Calculated properties

Formula, Space group, System, experiment, Theory, Remark, Result
CuAu-ordered Ga0.5Al0.5N, P-4m2, at 12 GPa, -, DFT (r2SCAN), -, a 3.087 Å; lattice parameter c 4.343 Å; mass per unit volume 5.003 g/cm3; average distance from each atom to its closest neighbor 1.873 Å; shortest Al nearest-neighbour distance 1.858 Å; maximum distance from Al to its first-shell neighbors 1.858 Å
ordered Ge0.2Si0.8, Imm2, -, -, vdW-DF-cx, -, calculated minimum direct band gap 0.761 eV
TiNbMoAl5, P4/mmm, -, -, HSEsol, -, average volume per atom 15.4 Å³ per atom
FeAuNi, I4mm, -, -, r2SCAN+SOC, -, net spin moment 1.26 μB/atom
Fr2RhF5, P4/mmm, "-3% biaxial strain in the (001) plane, other dimensions held", -, DFT (r2SCAN), without LO-TO splitting, highest phonon wavenumber at q = 0 (without LO–TO splitting) 516 cm⁻¹
BaO2, Immm, -, -, DFT (r2SCAN), -, calculated band gap 2.53 eV
Ca2OBrI, C2/m, -, -, hybrid DFT (HSE06), -, calculated minimum direct band gap 5.074 eV
AgCu2AsO4, Pmn2_1, -, -, DFT (r2SCAN), without LO-TO splitting, highest phonon wavenumber at q = 0 (without LO–TO splitting) 808 cm⁻¹
alpha-Sn, Fd-3m, -, volume = 34.19 Å³/atom (diffraction), DFT (PBEsol), -, average volume per atom 35.0 Å³ per atom
Ir2GaAl, P4/mmm, -, -, DFT (PBEsol), -, elastic stiffness coefficient c13 223.2 GPa; elastic stiffness coefficient c33 292.3 GPa; elastic stiffness coefficient c44 104.8 GPa; Drude plasma energy ħω_p averaged over directions 4.701 eV; ab-plane unscreened plasma frequency 4.850 eV; Drude plasma energy ħω_p along the c axis 4.388 eV
MgCd3S2Se2, R3m, -, -, optB86b-vdW, -, calculated band gap 0.85 eV
SrRh2Zn, R-3m, -, -, DFT (r2SCAN), -, density of states within about 0.2 eV of the Fermi energy 0.682 states/eV per atom; Fermi-surface average of v_F 2.484 10⁵ m/s; Drude plasma energy ħω_p averaged over directions 2.537 eV; ab-plane unscreened plasma frequency 2.985 eV; Drude plasma energy ħω_p along the c axis 1.219 eV; direction-averaged ρλ 24.12 10⁻¹⁶ Ω m²